First-principles data

Task: estimate the DFT (LDA) result for LiKTe (P4/nmm, no. 129) (+3% (001) biaxial strain).
Answer: atomic volume 28.3 Å^3/atom
As measured, unstrained LiKTe (P4/nmm) has a volume of 30.12 Å³/atom (diffraction).

Task: estimate the DFT-PBEsol result for SiO2 (C2/c, no. 15) (-2.25% (001) biaxial strain).
Answer: average electron effective mass 0.77 mₑ
Experimentally, SiO2 (amorphous) has an electron mass of 0.5 m_e (film, tunnelling effective mass, thermally grown thin oxide, Fowler-Nordheim tunnelling).

Task: estimate the DFT-r2SCAN result for Ta5VC6 (P-3m1, no. 164).
Answer: atomic volume 10.8 Å^3/atom

Q: What does DFT-PBEsol give for Co3PtGe2Si2 (Pm, no. 6) (-1% uniaxial strain parallel to [001])?
A: The mean density of states in a window of roughly ±0.2 eV centred on E_F is 0.451 states/eV per atom, the E_strain is 0.841 meV/atom and the axial stress under uniaxial loading (tensile positive) is -1.789 GPa.

Task: estimate the PET-OMAD-S (machine-learned potential) result for ordered Si0.5Ge0.5 (P3m1, no. 156) (-1% uniaxial strain parallel to [1-100]).
Answer: lowest zone-centre optic mode frequency (negative when imaginary) 59.27 cm^-1

Task: estimate the DFT-PBE result for AlB2N3 (Cm, no. 8) (+2.4% (001) biaxial strain).
Answer: computed lowest direct band-gap energy E_dir 3.232 eV

Q: What does SCAN give for MnFeNi6 (P4/mmm) (remark: doubtful: it includes the strain energy of another functional's geometry)?
A: The formation energy is -0.19 eV per atom.

Q: What does DFT-PBE give for ordered InP0.4As0.6 (Imm2, no. 44) ((010)-plane biaxial strain: +2%, cell clamped out of plane)?
A: The E_strain is 8.437 meV/atom and the direction-averaged in-plane stress σ_ip (positive for tension) is 2.281 GPa.